Computed values

formula & space group & system & theory & remark & computed Eg^dir [eV] & experimental value \\
\hline
Ge2Sb2Se5 & Cm & +1.6% biaxial strain in the (010) plane & PBEsol & doubtful: the gap is so narrow that the bands may be crossed or inverted & 0.197 & - \\
gray selenium (Se) & - & uniaxially strained by +2% along [0001] & PBEsol+D3(BJ) & doubtful: the gap is so narrow that the bands may be crossed or inverted & 0.160 & unstrained Se (P3221): smallest direct gap 1.95 eV (at an unstated temperature) \\
ordered Zn₀.₅Hg₀.₅S & R3m, #160 & - & r2SCAN & - & 0.778 & - \\
SnSiO4 & Cmmm & -1.5% biaxial strain in the (010) plane & PBE0@PBE & - & 5.171 & - \\